Computed values

Within r2SCAN+SOC, the (101) surface of VWSn (I4/mmm) (6.2 Å film) is found to have a workfunction of 3.88 eV.

Within HISS, a (100)-oriented film of ZrAgAl (thickness t ≈ 11 Å) is found to have a workfunction of 3.73 eV.

Within r²SCAN, CaYPt4In2 (11-20) (#187) (11.3-Å-thick slab) is found to have a workfunction of 3.93 eV.

Within HSEsol, rhombohedral CaC6 (10-10) (5.0-Å-thick slab) is found to have a workfunction of 3.53 eV.

VW (001) (#74) (13.0-Å-thick slab) was studied in GGA-PBEsol, where its workfunction equals 4.90 eV.

The (110) surface of MnRh2Al (Fm-3m) (6.3 Å film) was studied in GGA-PBEsol, where its workfunction equals 4.64 eV.

ThCr2Si2-type SrCo2Si2 (100) (7.8-Å-thick slab) was studied in r²SCAN, where its workfunction equals 3.83 eV.

The (001) surface of TaCu (P4/nmm) (15.1 Å film) was studied in HSE, where its workfunction equals 5.26 eV.

Within BEEF-vdW, TaW5 (100) (#12) (19.0-Å-thick slab) is found to have a workfunction of 4.43 eV.

The (001) surface of CaIr4Si2 (P42/mnm) (5.7 Å film) was studied in HSE, where its workfunction equals 4.67 eV.

The (110) surface of PdNiZnIn (F-43m) (8.7 Å film) was studied in HSE, where its workfunction equals 4.61 eV.

The (10-10) surface of La3Pt2NiSn3 (P-62m) (6.6 Å film) was studied in r2SCAN+rVV10, where its workfunction equals 2.75 eV.

TiCo (100) (#62) (7.8-Å-thick slab) was studied in HISS, where its workfunction equals 3.46 eV.

Within r2SCAN+SOC, the (11-20) surface of Mo2AlC (R3m) (4.5 Å film) is found to have a workfunction of 3.93 eV.

A (110)-oriented film of Co4Cu (parent-cubic {210} orientation, with a thickness of about 12 Å) was studied in r²SCAN, where its workfunction equals 4.37 eV.

Within HSE, Hf2CrN3 (001) (#71) (9.2-Å-thick slab) is found to have a workfunction of 3.71 eV.

BaYAg2 (110) (#123) (5.3-Å-thick slab) was studied in DFT-LDA, where its workfunction equals 2.01 eV.

Within GGA-PBEsol, Ti2VGe6 (001) (#21) (13.4-Å-thick slab) is found to have a workfunction of 3.97 eV.

Ni6SnTeSe (100) (#107) (3.7-Å-thick slab) was studied in DFT-LDA, where its workfunction equals 4.62 eV.

A (100)-oriented film of Sc4TiAs5 (parent-cubic {310} orientation, with a thickness of about 8 Å) was studied in HSE12s, where its workfunction equals 3.96 eV.

LaAuCuGa2 (110) (#129) (4.3-Å-thick slab) was studied in HSE, where its workfunction equals 3.87 eV.

Within r²SCAN, ScNbGe (001) (#139) (7.4-Å-thick slab) is found to have a workfunction of 2.91 eV.

Within HSE, In2Sn7 (10-11) (#162) (8.5-Å-thick slab) is found to have a workfunction of 3.95 eV.

The (100) surface of YTaAl (P4/nmm) (6.1 Å film) was studied in r2SCAN+SOC, where its workfunction equals 3.43 eV.

Within HSE, Mg2Rh6C (111) (#225) (9.0-Å-thick slab) is found to have a workfunction of 4.59 eV.

Within HSE, a (10-10)-oriented film of MgSc3In2 (parent-cubic {211} orientation, with a thickness of about 9 Å) is found to have a workfunction of 3.67 eV.

Within r2SCAN+SOC, Ca3Y (101) (#129) (11.1-Å-thick slab) is found to have a workfunction of 2.76 eV.

Pd7SnP2 (110) (#69) (5.9-Å-thick slab) was studied in HISS, where its workfunction equals 4.62 eV.

A freestanding sheet of TaBSe (#166) (1-layer) was studied in r²SCAN (remark: doubtful), where its workfunction equals 4.84 eV.

Within HSE, Mg5Y (101) (#123) (10.0-Å-thick slab) is found to have a workfunction of 3.63 eV.

Within BEEF-vdW, CoPt2Ni2 (11-20) (#160) (9.2-Å-thick slab) is found to have a workfunction of 4.98 eV.

Within HSE, rock-salt InSe (001) (11.6-Å-thick slab) (remark: doubtful) is found to have a workfunction of 4.25 eV. In the lab, InSe (R3m) shows a work function of 4.5 eV ((001) face, XPS secondary-electron cutoff).